Simulation summary

Formula & Symmetry & System & Theory & Remark & Result & expt. \\
\hline
WSSe & Cm & sheet, 1 layer & vdW-DF-cx & doubtful & electron affinity χ 4.10 eV & - \\
WMoGeSi$_3$ & #99 & Si$_\text{Ge}^{0}$ center, relative to the pure elements, supercell of 24 atoms & PW91 & doubtful: it includes the strain energy of another functional's geometry & defect formation enthalpy ΔH$_f$ -0.73 eV & - \\
TiTaC$_2$ & #123 & V$_\text{Ta}^{0}$ center, relative to the pure elements, supercell of 32 atoms & DFT-PBE & - & defect formation enthalpy ΔH$_f$ 6.43 eV & - \\
MgCdZn$_2$O$_4$ & #8 & (010) facet, t$_{film}$ = 6.7 Å & PBE+D3(BJ) & - & computed band gap 1.49 eV & - \\
TiO2(B) & C2/m & (100) surface, 17.3 Å film & SevenNet-0 (machine-learned potential) & - & E$_{surf}$ 0.72 J/m^2 & TiO2 (rutile, P42/mnm): mean surface energy 2.2 J/m² (calorimetry) \\
Sn$_2$GeSb$_6$Te$_{12}$ & - & isolated sheet & DFT-PBE & doubtful: the cell and its end members may not have kept one structure & E$_{mix}$ (reference: GeSb$_2$Te$_4$ and SnSb$_2$Te$_4$ sheets of the same type) 2.789 meV/atom & - \\
ReMoO6 & P4mm & Nb substituting for Mo, 1 in 4 & DFT-PBE & - & substitution energy E$_{sub}$ -1.86 eV & - \\
InGaSe2 & R3m & sheet, 1 layer & HSE06@PBE & - & computed band gap 2.35 eV & - \\
MgZn$_2$O$_3$ & #36 & N$_\text{O}$ center (next to 2 Mg and 2 Zn), x_N = 16.7% & DFT-PBEsol & - & total spin magnetic moment of the cell 1 Bohr magnetons; highest spin magnetic moment among all atomic sites 0.397 Bohr magnetons & - \\
CuPt-ordered Ga2PAs & R3m & (11-20) surface, 4.0 Å film & RPBE & - & electron affinity χ 3.25 eV & - \\
L12 Cu3Au & Pm-3m & (111) surface, 4.3 Å film & DFT-PBEsol & - & computed band gap 0.00 eV & bulk Cu3Au (Pm-3m): band gap 0 eV (a metal, no gap) \\
In$_3$AsSb$_2$ & #119 & (100) facet, t$_{film}$ = 4.5 Å & DFT-HSE06 & - & valence band maximum below the vacuum level 5.17 eV & - \\
CdHgSSe & P3m1 & (11-20) surface, 6.5 Å film & DFT-PBE & - & computed minimum direct energy gap 1.454 eV & - \\
calcium iridate & #63 & - & DFT-PBE & - & a 3.215 Å; b 9.869 Å; cell length c 7.358 Å & a = 3.135, b = 9.876, c = 7.295 Å (2 K, diffraction, on the paper's own axes) \\
Si$_4$C$_3$Ge & #38 & V$_\text{Si}^{0}$ center (next to 3 C), supercell size: 32 atoms & DFT-r2SCAN & - & electronic density of states near the Fermi level (within about 0.4 eV) 0.069 states/eV per atom & - \\
HfSi2N4 & Pm & - & GFN1-xTB (tight binding) & - & computed band gap 1.57 eV & - \\
RuB2 & Pmmn & - & DFT-r2SCAN & - & volume 9.0 Å³/atom & volume 8.97 Å³/atom (diffraction) \\
SiGe2N4 & P21/m & neutral Si vacancy, 28-atom cell & DFT-PBEsol & - & computed max. energy gap near E$_F$ 2.040 eV; computed E$_{LUMO}$ − E$_{HOMO}$ 0.000 eV & - \\
In$_2$TeSe & #156 & isolated sheet, 2 ML & r2SCAN+D3(BJ) & - & electron affinity χ 4.23 eV & - \\
W$_4$Se$_5$Te$_3$ & #156 & Bi$_\text{Se}$ center (site 3 of 5), on 1 of 15 sublattice sites & DFT-HSE06 & doubtful & total spin magnetic moment of the cell 0.500 Bohr magnetons; highest spin magnetic moment among all atomic sites 0.144 Bohr magnetons & - \\
Sr2TiZrO6 & P4/mcc & - & DFT-PBEsol & - & mean electronic dielectric constant ε$_∞$ 5.397 & - \\
4H-stannic sulfide & - & isolated sheet, 2 ML & SevenNet-0+D3(BJ) (machine-learned potential) & - & cleavage energy 0.29 J/m^2 & - \\
La$_2$CdSi & #38 & (010) facet, t$_{film}$ = 4.5 Å & DFT-PBE & - & mean nearest-neighbour (NN) spacing 2.876 Å; slab thickness between the outermost nuclei 2.770 Å; shortest interatomic distance 2.766 Å & - \\
rock-salt BaSe & Fm-3m & (001) surface, 6.6 Å film & PET-OMat-S (machine-learned potential) & - & E$_{surf}$ 0.27 J/m^2 & - \\
ZrMoP2 & Imm2 & (010) surface, 6.8 Å film & DFT-PBEsol & - & E$_{surf}$ 2.12 J/m^2 & - \\
zirconium(III) nitride & #194 & (10$\bar{1}$0) facet, t$_{film}$ = 5.5 Å & DFT (LDA) & - & electronic density of states near the Fermi level (within about 0.2 eV) 0.425 states/eV per atom & - \\
HfSnGe$_2$O$_8$ & #5 & V$_\text{Ge}^{0}$ center (site 1 of 2), supercell size: 24 atoms & HSE06@PBE & doubtful & computed max. energy gap near E$_F$ 2.172 eV & - \\
NaLiPNbS$_6$ & #146 & - & DFT-PBE & - & volume 24.4 Å³/atom & - \\
Ga$_3$P$_2$As & #156 & (11$\bar{2}$0) facet, t$_{film}$ = 3.9 Å & HSE06@PBE & - & computed minimum direct energy gap 2.681 eV & - \\
HfZrSe$_2$Te$_2$ & #10 & V$_\text{Hf}^{0}$ center, supercell size: 24 atoms & PBE+D3(BJ) & - & electronic density of states near the Fermi level (within about 0.4 eV) 0.324 states/eV per atom & - \\
cubic cadmium(II) sulfide & #216 & - & r2SCAN+D3(BJ) & - & volume 24.9 Å³/atom & volume 24.81 Å³/atom (diffraction) \\
HfZrSe$_4$ & #12 & isolated sheet, 1-layer-thick film & DFT (LDA) & - & electron affinity χ 5.38 eV & - \\